First-principles data

According to PET-OMat-S (machine-learned potential), orthorhombic Hf6ZnAg5 (space group Cmm2) has a bulk modulus of 112 GPa.
According to MACE-MPA-0 (machine-learned potential), monoclinic La2NiPtSi2 (space group Pc) has a bulk modulus of 81 GPa.
According to r²SCAN, Mg2CdHgSSe3 (space group Amm2) has an energy of formation of -1.00 eV per atom.
At the OFR2 level, orthorhombic Mn2SnS4 (space group Cmmm) (+2.25% shear strain between [010] and [100]) shows a net moment of 0.00 μB per atom.
According to GGA-PBEsol, monoclinic MgZn2C3N6 (space group C2/m) (remark: doubtful: it relaxed to a cell whose proportions differ from the given one's by over 8%) has a mean electronic relative permittivity of 4.395, a mean lattice thermal conductivity at 300 K of 5.401 W/(m K), a mean lattice thermal conductivity at 300 K with a single isotope of each element of 5.424 W/(m K) and a long-wavelength refractive index (mean over directions) of 2.096.
At the AM05 level, Ni3In (space group P63/mmc) shows a calculated band gap of 0.00 eV. In experiments on Ni3In (P63/mmc), the band gap is 0 eV (a metal, no gap).
At the GFN1-xTB (tight binding) level, fluorite-type CoSi2 (space group Fm-3m) (+1% biaxial strain in the (001) plane) shows a volume of 13.8 Å³ per atom. In experiments on unstrained CoSi2 (Fm-3m), the volume is 12.87 Å³/atom (diffraction).
At the PET-OMAD-S (machine-learned potential) level, orthorhombic Ta3Ga3B (space group Imm2) shows a volume of 14.5 Å³ per atom.
According to GGA-PBEsol, rhombohedral YFe2Zn (space group R3m) has a volume of 16.5 Å³ per atom.
According to HSE, rhombohedral CsNa2RhCl6 (space group R-3) has a calculated smallest direct gap of 3.777 eV.
At the HSE06+D3(BJ) level, trigonal HfSeS (space group P-3m1) (2 + 2 superlattice) shows a calculated band gap of 1.44 eV.
According to r²SCAN, monoclinic In2GaAlSe4 (space group C2) (+1.5% biaxial strain in the (001) plane) has a lattice constant a of 10.05 Å, a lattice constant b of 8.793 Å, a lattice constant c of 7.200 Å, a density of 4.677 g/cm³, a mean distance to the nearest neighbour of 2.601 Å and a shortest distance from Ga to its first shell of neighbours of 2.427 Å.